First-principles data

PBEsol predicts that BiInAuNi2 [P3m1, no. 156] has a heat of formation of -0.1 eV per atom.
MACE-MPA-0+D3(BJ) (machine-learned potential) gives MoWS2Se2 [Cm, no. 8] a heat of formation of -0.8 eV per atom.
PBE predicts that RuNi [R-3m, no. 166] has a heat of formation of 0.2 eV per atom.
SevenNet-0 (machine-learned potential) predicts that SnSiO4 [I4_1/amd, no. 141] has a heat of formation of -2.1 eV per atom.
PBEsol+D3 predicts that AgBS2 [I-42d] has a heat of formation of -0.5 eV per atom.
PBE predicts that K9Te3HF2 [P-3m1, no. 164] (remark: doubtful: it includes the strain energy of another functional's geometry) has a heat of formation of -1.4 eV per atom.
PBEsol predicts that antiperovskite Ca3NBi [Pm-3m] has a heat of formation of -1.1 eV per atom.
PBEsol predicts that hexagonal WO3 [P6/mmm] has a heat of formation of -2.2 eV per atom. When WO3 (P21/c) is measured, the formation enthalpy is -842.9 kJ/mol.
PET-OMAD-S (machine-learned potential) predicts that IrRu [C2/m] has a heat of formation of 0.0 eV per atom.
PET-MAD-S 1.6 (machine-learned potential) gives a 2D form of SnTiS4 [C2/m, no. 12] (1-layer-thick film) (remark: doubtful: it includes the strain energy of another functional's geometry) a heat of formation of -1.0 eV per atom.
PET-MAD-S 1.6 (machine-learned potential) predicts that VNbTa2N4 [P3m1, no. 156] has a heat of formation of -1.3 eV per atom.
PBE gives Zn3CdO4 [P3m1, no. 156] a heat of formation of -1.3 eV per atom.
PBE predicts that Ga2AlN3 [Cm] has a heat of formation of -0.7 eV per atom.
rev-vdW-DF2 gives HfTiS2Se2 [Pm] (remark: doubtful: it includes the strain energy of another functional's geometry) a heat of formation of -1.4 eV per atom.
BLYP gives Ti3C2F [P-4m2, no. 115] (remark: doubtful: it includes the strain energy of another functional's geometry) a heat of formation of -1.0 eV per atom.
MACE-MPA-0 (machine-learned potential) gives Mo3Al2C [P4132] a heat of formation of -0.2 eV per atom.
PET-OMAD-S+D3(BJ) (machine-learned potential) predicts that a sheet of W3MoS7Te [Cm] (1 layer) has a heat of formation of -0.7 eV per atom.
r²SCAN predicts that CdZn2Mg3O6 [Pm, no. 6] has a heat of formation of -2.2 eV per atom.
LDA predicts that Sb2Se2Te [R3m, no. 160] (remark: doubtful: it includes the strain energy of another functional's geometry) has a heat of formation of -0.2 eV per atom.
PBEsol gives Zn3MgSe4 [P-43m, no. 215] a heat of formation of -0.8 eV per atom.
SevenNet-l3i5+D3(BJ) (machine-learned potential) predicts that BiInPCl [R3m, no. 160] has a heat of formation of -0.4 eV per atom.
PET-OMat-S (machine-learned potential) gives AlIn3B2P3Sb3 [P31m, no. 157] a heat of formation of 0.0 eV per atom.
PBEsol predicts that Bi3Se2S [P-3m1] has a heat of formation of -0.2 eV per atom.
PBE+D3(BJ) predicts that BiSbSeTe2 [R3m, no. 160] has a heat of formation of -0.2 eV per atom.
MS2 predicts that FeCrN2 [P3m1, no. 156] (remark: doubtful: it includes the strain energy of another functional's geometry) has a heat of formation of -0.2 eV per atom.
SevenNet-l3i5 (machine-learned potential) predicts that SiGe3O8 [P3m1, no. 156] has a heat of formation of -1.8 eV per atom.
AM05 predicts that MgGePAs [R3m, no. 160] (remark: doubtful: it includes the strain energy of another functional's geometry) has a heat of formation of -0.1 eV per atom.
MACE-MPA-0 (machine-learned potential) gives Ta2As3P [C2/m] a heat of formation of -0.5 eV per atom.
PW91 gives Pb2SnS2Se [P3m1] (remark: doubtful: it includes the strain energy of another functional's geometry) a heat of formation of -0.5 eV per atom.
PBE gives SnSi5 [I-4m2, no. 119] (remark: doubtful: it includes the strain energy of another functional's geometry) a heat of formation of 0.1 eV per atom.
PBE gives Ga8CaBa [Cmmm, no. 65] a heat of formation of -0.4 eV per atom.
r2SCAN+SOC gives epsilon-TaN [P-62m, no. 189] a heat of formation of -1.3 eV per atom. When TaN (hexagonal) is measured, the formation enthalpy is -251 kJ/mol (298 K).